Calculated properties

α-Mg₃Bi₂ [P3̄m1] by PBE+D3 → formation energy per atom -0.22 eV per atom; vs measured: formation enthalpy = -0.317 eV/atom
intermetallic PrNi [Cmcm] by AM05 → formation energy per atom -0.24 eV per atom; vs measured: formation enthalpy = -56.2 kJ/mol, or -0.291 eV per atom (by direct synthesis calorimetry)
intermetallic LuAu₂ [I4/mmm] by vdW-DF3-opt2 → formation energy per atom -0.89 eV per atom
europium zinc phosphide (EuZn₂P₂) [P3̄m1] by HSE06 → formation energy per atom -0.82 eV per atom
stannite-type Cu₂CoSnS₄ by BEEF-vdW → formation energy per atom -0.34 eV per atom
schreibersite (Fe₃P) by PBE → formation energy per atom -0.36 eV per atom; vs measured: formation enthalpy = -164 kJ/mol (298 K)
CsIO₃ [R3m] by HSE06 → formation energy per atom -0.87 eV per atom; vs measured: CsIO3 (phase not stated): formation enthalpy = -526.3 kJ/mol (298 K)
thallium chloride (TlCl) [Pm3̄m] by r2SCAN0 → formation energy per atom -1.19 eV per atom; vs measured: formation enthalpy = -204.1 kJ/mol, or -1.058 eV/atom (298 K)
zincblende CuI by vdW-DF2 → formation energy per atom -0.23 eV per atom; vs measured: formation enthalpy = -68 kJ/mol (zincblende)
nickel boride (Ni₄B₃) [Pnma] by revPBE+D3 → formation energy per atom -0.34 eV per atom; vs measured: formation enthalpy = -179.1 kJ/mol (orthorhombic, 298 K)
Cr₂SiO₄ [Fddd] by rVV10 → formation energy per atom -2.09 eV per atom
cotunnite (PbCl₂) by r2SCAN → formation energy per atom -1.39 eV per atom; vs measured: formation enthalpy = -359 kJ/mol (orthorhombic)